DFT results

Crystal  Space group  System  Theory  Remark  Result  measured
Ba2Ag4InGe3  P-4m2  on the lattice of Ba2Ag4InSn3  r2SCAN+rVV10+SOC  -  N(E) within ~0.2 eV of E<sub>F</sub> 0.503 states/eV per atom  -
Mn2Au3  I4/mmm  +3% biaxial strain in the (001) plane  TM  -  N(E) within ~0.2 eV of E<sub>F</sub> 0.394 states/eV per atom; spin polarization P close to the Fermi level -21.71 %; largest on-site spin moment 3.923 μB  -
Co2Pt2Cu3  C2/m  -  HSEsol  -  N(E) within ~0.2 eV of E<sub>F</sub> 0.312 states/eV per atom; spin polarization P close to the Fermi level -25.67 %; largest on-site spin moment 2.367 μB  -
Sc<sub>6</sub>RuSe<sub>2</sub>  P-62m  -  DFT-LDA  -  N(E) within ~0.2 eV of E<sub>F</sub> 1.020 states/eV per atom  -
GaAl<sub>3</sub>N<sub>3</sub>Sb  Cm  -  HSE  -  N(E) within ~0.2 eV of E<sub>F</sub> 0.173 states/eV per atom  -
HfNbS<sub>3</sub>Te  P3m1  -0.75% [1-100] uniaxial strain  HSE  doubtful  N(E) within ~0.2 eV of E<sub>F</sub> 0.330 states/eV per atom  -
Co<sub>5</sub>Al  P-62m  (0001) biaxial strain, ε = -1%  GGA-PBEsol  -  N(E) within ~0.2 eV of E<sub>F</sub> 1.295 states/eV per atom; spin polarization P close to the Fermi level -63.96 %; largest on-site spin moment 1.363 μB; magnetocrystalline anisotropy K per atom (K > 0 for an easy axis) -0.016 meV/atom; magnetocrystalline anisotropy energy density (positive for an easy axis) -0.236 MJ/m³; m<sub>L</sub> (most magnetic element) 0.063 μB  -
Hf<sub>4</sub>AuGeC<sub>2</sub>  P-6m2  -  HSE  -  N(E) within ~0.2 eV of E<sub>F</sub> 0.389 states/eV per atom  -
ZrPt<sub>6</sub>Ag  P4/mmm  (001) biaxial strain, ε = -2.4%  WC  -  N(E) within ~0.2 eV of E<sub>F</sub> 0.807 states/eV per atom  -
Mn<sub>3</sub>Ge  P6<sub>3</sub>/mmc  -  EV93  -  N(E) within ~0.2 eV of E<sub>F</sub> 0.832 states/eV per atom; spin polarization P close to the Fermi level 16.83 %; largest on-site spin moment 1.628 μB  ordered moment = 2.5 μB (for Mn, roughly, at 100 K, by neutron diffraction, on a powder)
hcp Ru  P63/mmc  -0.75% uniaxial strain along [11-20]  r²SCAN  -  N(E) within ~0.2 eV of E<sub>F</sub> 0.784 states/eV per atom; average electron speed at the Fermi level 6.705 10⁵ m/s; strain energy E<sub>s</sub> 1.422 meV/atom; uniaxial stress (tension positive) -4.123 GPa  -
WAu<sub>5</sub>Pd<sub>2</sub>  Fmmm  -  GGA-PBEsol  -  N(E) within ~0.2 eV of E<sub>F</sub> 0.696 states/eV per atom  -
Au<sub>2</sub>GaPb<sub>2</sub>  Cmc2<sub>1</sub>  uniaxial [100] strain of -2.25%, laterally clamped  HSE  -  N(E) within ~0.2 eV of E<sub>F</sub> 0.248 states/eV per atom  -
YGeTeO<sub>6</sub>  P312  -  SOGGA11  doubtful: the average over energy may be far from the value at the Fermi level itself, and can even change the other way  N(E) within ~0.2 eV of E<sub>F</sub> 0.545 states/eV per atom  -
Sr2Ti2As2OF2  I4/mmm  -  r²SCAN  -  N(E) within ~0.2 eV of E<sub>F</sub> 0.376 states/eV per atom  -
TiFe3Al2  P4/mmm  -1.2% biaxial strain in the (001) plane  MN15-L  doubtful  N(E) within ~0.2 eV of E<sub>F</sub> 1.030 states/eV per atom; spin polarization P close to the Fermi level -69.25 %; largest on-site spin moment 2.496 μB  -